KAlSe2 in I-42d, at 2 GPa / WC / theoretical direct gap Eg,dir 2.690 eV
HfPtS8Sn2 in P3m1 / evGW0@PBEsol / theoretical direct gap Eg,dir 2.253 eV / median optical transition energy 5.462 eV
Al2LaO6Y in Imm2, pressurized to 9 GPa / HSE06@PBE / theoretical direct gap Eg,dir 5.976 eV
Mg2O3Te2Zn3 in P1 / CAM-B3LYP / theoretical direct gap Eg,dir 4.294 eV
B-O5Ta2 in C2/c / GW (G₀W₀@r2SCAN) / theoretical direct gap Eg,dir 4.883 eV; vs measured: O5Ta2 (Amm2): band gap 4.0 eV (powder, diffuse reflectance)
Cd2PbSe2Te in P3m1, in the Cd2HgSe2Te lattice / HSEsol / theoretical direct gap Eg,dir 1.539 eV / median optical transition energy 4.532 eV
CdMg2O4Zn in P3m1, +2.4% (0001) biaxial strain / rSCAN / theoretical direct gap Eg,dir 1.239 eV
rock salt MgS / GW (G₀W₀@PBE) / theoretical direct gap Eg,dir 5.196 eV
C8H4N2S2 in P21/c, pressurized to 2 GPa / r2SCAN+D3(BJ) / theoretical direct gap Eg,dir 2.958 eV
MnO3Zr in R3c / HSE06 / theoretical direct gap Eg,dir 4.615 eV / largest local magnetic moment (spin contribution) 4.528 μB
ordered Si0.5Sn0.5 in P63mc / r2SCANh / theoretical direct gap Eg,dir 1.000 eV
S8Sn2TiZr in C2/m / TM / theoretical direct gap Eg,dir 0.369 eV
Rb3NbO4 in I-42m, +3% biaxial strain in the (100) plane / GW (G₀W₀@PBEsol) / theoretical direct gap Eg,dir 4.987 eV
C2N4Si in Pn-3m, ε_biax = +3.6% in the (111) plane, all other strains zero / TASK / theoretical direct gap Eg,dir 5.429 eV
AlKO6Zr2 in Pmmm / PBEsol / theoretical direct gap Eg,dir 2.327 eV
HgPb3SSe3 in Pm / HSE06 / theoretical direct gap Eg,dir 1.811 eV / median optical transition energy 4.242 eV